DFT results

formula	space group	case	method	remark	result	observed
MgAl2O4 spinel	Fd-3m, cubic	-	MACE-MPA-0 (machine-learned potential)	-	average volume per atom 10 Å^3/atom	volume 9.45 Å³/atom (diffraction)
ScGaO3	R32	at 8 GPa	PBEsol+D3(BJ)	doubtful	directionally averaged hole effective mass (harmonic mean) 2.403 m0	-
B32 LiAl	-	-1% (111) biaxial strain	MACE-MPA-0 (machine-learned potential)	-	lowest zone-centre optic mode frequency (negative when imaginary) 255.4 cm⁻¹	-
rhombohedral Al2 Bi2 Ga3 Sb3	R3m, rhombohedral	-	PET-OMat-S (machine-learned potential)	-	lowest zone-centre optic mode frequency (negative when imaginary) 28.67 cm⁻¹	-
Sn2SSe	P4/mmm	+1.6% uniaxial strain along [100]	PBEsol	-	average volume per atom 25 Å^3/atom	-
NbAg	P4/nmm	-	r2SCAN	-	DOS within ~0.2 eV of EF 0.731 states/eV per atom; average vF 4.252 10⁵ m/s	-
hexagonal Co1 Si1 Ti1	P-62m, hexagonal	-1.2% (11-20) biaxial strain	PBE	-	strain along the (11-20) plane normal 0.985 %	-
tetragonal O6 Pb2 Sn1 Ti1	P4/mmm, tetragonal	-	PBE	without LO-TO splitting	highest phonon wavenumber at q = 0 (without LO–TO splitting) 702 cm⁻¹	-